{"compound": "rock-salt scandium mononitride", "observed": "bulk modulus 221 GPa (powder, synchrotron XRD in a diamond anvil cell to 53.9 GPa)", "method": "PBEsol", "bulk modulus B0 [GPa]": 214}
{"compound": "MgCd3Te4", "space_group": "P3m1, no. 156", "system": "under uniaxial strain of +2% in the [1-100] direction, other dimensions fixed", "method": "HSE06", "frequency of the lowest Γ-point optical mode (negative values denote imaginary frequencies) [cm^-1]": 25.66}
{"compound": "SrMoF6", "space_group": "P312, no. 149", "method": "PET-OMat-S (machine-learned potential)", "bulk modulus B0 [GPa]": 27}
{"compound": "HfNbSi2C4", "space_group": "P3m1, no. 156", "system": "-1.5% equibiaxial strain in (0001)", "method": "mBEEF", "cell volume per atom [Å³ per atom]": 12.3}
{"compound": "Au3AsSe4", "space_group": "I-42m, no. 121", "method": "r2SCAN+D4", "DOS within ~0.4 eV of EF [states/eV per atom]": 0.419}
{"compound": "ZnCd3Se4", "space_group": "P-43m, no. 215", "method": "PBEsol", "highest Γ-point phonon frequency of the simulation cell [cm^-1]": 197.7, "energy of mixing ΔE_mix (reference states: ZnSe and CdSe, both in space group F-43m) [meV/atom]": 8.044}
{"compound": "InGa4AlP6", "space_group": "P3m1, no. 156", "method": "HSE06", "bulk modulus B0 [GPa]": 84}
{"compound": "LaSc2Cu", "space_group": "P4mm, no. 99", "system": "cell parameters taken from LaY2Cu", "method": "r2SCAN", "DOS within ~0.2 eV of EF [states/eV per atom]": 1.711, "average Fermi velocity [10⁵ m/s]": 1.686}